DFT results

Mg3HfO5 [P63/mmc, no. 194]; DFT-r2SCAN; calculated Eg: 3.08 eV
CuZn2(PO4)2 [I4cm]; DFT-HSE06; calculated Eg: 4.15 eV
Ca3LaAs3 [R3c]; DFT-HSE06; calculated Eg: 1.03 eV
PtGeTe [Pca21, no. 29]; G0W0 with spin-orbit coupling; calculated Eg: 0.40 eV
Mg4(BH4)(BO3)2F [C2, no. 5]; DFT-HSE06; calculated Eg: 6.60 eV
NaCaMgAlSi4O12 [C2, no. 5]; DFT-HSE06; calculated Eg: 7.14 eV
LaY3H6 [R-3m, no. 166]; r2SCANh; calculated Eg: 0.00 eV
AgPt2S3 [P-3m1, no. 164]; DFT-r2SCAN; calculated Eg: 0.43 eV
K2SiC23N(PF6)F6 [Pm, no. 6]; DFT-HSE06; calculated Eg: 0.34 eV
ScSn2Bi3 [P3m1, no. 156]; r2SCAN+rVV10; calculated Eg: 0.00 eV
Th2WSiN6 [R-3, no. 148]; DFT-r2SCAN; calculated Eg: 0.94 eV
WRe6C3N [P63mc, no. 186]; DFT-HSE06; calculated Eg: 0.00 eV
beta-gallium(III) oxide; DFT-HSE06; calculated Eg: 4.18 eV [lab value: band gap = 4.8 eV (approximate)]
Ga5AlAs6 [P63cm, no. 185]; DFT-r2SCAN; calculated Eg: 1.14 eV
silver selenite [P21/c, no. 14]; DFT-HSE06; calculated Eg: 3.44 eV [lab value: band gap = 3.72 eV (powder, diffuse reflectance)]
RhOSe [Pnma, no. 62]; r2SCAN+rVV10; calculated Eg: 0.80 eV
SrF2 [P-62m]; DFT-HSE06; calculated Eg: 9.04 eV
Co3ZrO5 [P21/m]; r2SCAN+U; calculated Eg: 2.15 eV
SrCdI4 [Cmcm, no. 63]; r2SCAN+rVV10; calculated Eg: 2.84 eV
ZnSbCl7 [C2, no. 5]; r2SCAN+rVV10; calculated Eg: 2.07 eV
MgGa2SiO6 [Aem2, no. 39]; DFT-r2SCAN; calculated Eg: 4.50 eV
Na4CdOF4 [P42/m, no. 84]; DFT-HSE06; calculated Eg: 3.42 eV
Co4Ni5 [I4/mmm]; DFT-r2SCAN; calculated Eg: 0.00 eV
Ta2O3 [R-3]; DFT-HSE06; calculated Eg: 0.97 eV